{"compound": "Ti5Co4Cu", "space_group": "P4/mmm", "method": "GGA-PBEsol", "atomic volume [Å3/atom]": 12.9}
{"compound": "Sc6Zn6Sn2Si", "space_group": "C2/m", "method": "SCAN", "atomic volume [Å3/atom]": 18.3}
{"compound": "TlOCl", "space_group": "Pmmn", "method": "rVV10", "atomic volume [Å3/atom]": 21.6}
{"compound": "Ba4CaAg", "space_group": "P4/mmm", "method": "r²SCAN", "atomic volume [Å3/atom]": 50.9}
{"compound": "Ti5ZnSb2", "space_group": "I4/mcm", "method": "PET-OMAD-S (machine-learned potential)", "atomic volume [Å3/atom]": 17.1}
{"compound": "CaAg2SnGe", "space_group": "Cmcm", "method": "r²SCAN", "atomic volume [Å3/atom]": 22.5}
{"compound": "MoTlOCl4", "space_group": "C2", "method": "r2SCAN+rVV10", "atomic volume [Å3/atom]": 23.5}
{"compound": "Ni4ZnO5", "space_group": "C2/m", "method": "MACE-MPA-0 (machine-learned potential)", "remark": "not the ground state", "atomic volume [Å3/atom]": 9.7}
{"compound": "ScBiS2", "space_group": "C2/c", "method": "vdW-DF-C09", "atomic volume [Å3/atom]": 24.3}
{"compound": "Ba2Pt3Zn6", "space_group": "P-62m", "method": "PET-MAD-S 1.6 (machine-learned potential)", "atomic volume [Å3/atom]": 21.2}
{"compound": "Hf3Ni2Zn9", "space_group": "Immm", "method": "r²SCAN", "atomic volume [Å3/atom]": 14.9}
{"compound": "LiYS2", "space_group": "R-3m", "method": "PET-OMat-S (machine-learned potential)", "atomic volume [Å3/atom]": 20.4}
{"compound": "MgAu2Al", "space_group": "I4/mmm", "method": "PET-MAD-S 1.6 (machine-learned potential)", "remark": "doubtful", "atomic volume [Å3/atom]": 16.6}
{"compound": "1T-VBr2", "method": "rVV10", "remark": "not the ground state", "atomic volume [Å3/atom]": 25.8}
{"compound": "LiO", "space_group": "Pnma", "method": "MACE-MPA-0 (machine-learned potential)", "atomic volume [Å3/atom]": 8.8, "lab value": "LiO (P63/mmc): volume 8.37 Å³/atom (diffraction)"}
{"compound": "La5Ga2", "space_group": "C2/c", "method": "PET-OMAD-S (machine-learned potential)", "atomic volume [Å3/atom]": 28.5}
{"compound": "TiMnPtAl", "space_group": "F-43m", "method": "r2SCAN+rVV10", "atomic volume [Å3/atom]": 13.5}
{"compound": "SrMg6In2", "space_group": "P4/mmm", "method": "MS-B86bl", "atomic volume [Å3/atom]": 26.6}
{"compound": "Cu2SiS3", "space_group": "Imm2", "method": "PET-OMat-S (machine-learned potential)", "atomic volume [Å3/atom]": 17.8}
{"compound": "Sc2NbB6", "space_group": "P6/mmm", "method": "PET-MAD-S 1.6 (machine-learned potential)", "atomic volume [Å3/atom]": 9.7}
{"compound": "Ta5W4Pd", "space_group": "P4/mmm", "method": "r²SCAN", "atomic volume [Å3/atom]": 16.8}
{"compound": "SrMo3W3S8", "space_group": "P1", "method": "r²SCAN", "remark": "doubtful: the cells may differ in a second way, such as a distortion that only some of them made, so their differences needn't come from the stated change", "atomic volume [Å3/atom]": 19.4}
{"compound": "CsKCd2P2", "space_group": "P-3m1", "method": "PET-MAD-S 1.6 (machine-learned potential)", "atomic volume [Å3/atom]": 30.2}
{"compound": "K2Ba2Hg2BiSb", "space_group": "P-4m2", "method": "r²SCAN", "atomic volume [Å3/atom]": 36.6}